First-principles data

crystal, symmetry, case, theory, remark, result, experimental value
Pb2Zn2Se3Te, "C2, No. 5", -, DFT-PBEsol, without LO-TO splitting, highest phonon wavenumber at q = 0 (without LO–TO splitting) 215 1/cm, -
ZnHg2S3, "Cc, No. 9", -, DFT-PBEsol, -, Voigt–Reuss–Hill shear modulus 20.89 GPa; aggregate Young's modulus Y (VRH) 56.69 GPa; Poisson's ratio (Voigt–Reuss–Hill average) 0.356; polycrystalline longitudinal sound velocity 3.724 km s⁻¹; transverse wave speed cT in a polycrystalline solid 1.759 km s⁻¹, -
K4Na2AsP, "P-6m2, No. 187", -, DFT-r2SCAN, without LO-TO splitting, highest phonon wavenumber at q = 0 (without LO–TO splitting) 173 1/cm, -
CsAgC2, "P4/mmm, No. 123", -, rMS-RPBEl, -, formation energy per atom 0.3 eV per atom, -
CuAu-ordered copper indium sulfide, "P-4m2, No. 115", -, PET-OMat-S (machine-learned potential), -, formation energy per atom -0.5 eV per atom, CuInS2 (I-42d): formation enthalpy -221.7 kJ/mol
In4PAsSb2, "Amm2, No. 38", -, DFT-PBEsol, -, calculated energy band gap 0.0 eV, -
Ti2CrMn2Fe, "C2/m, No. 12", fixed Zr2CrMn2Fe cell, EV93, doubtful, net spin moment 0.6 μ_B/atom, -
In3AlP3Sb, "Pmm2, No. 25", (100) in-plane biaxial strain of +3%, revTPSS, -, calculated Eg^dir 0.159 eV, -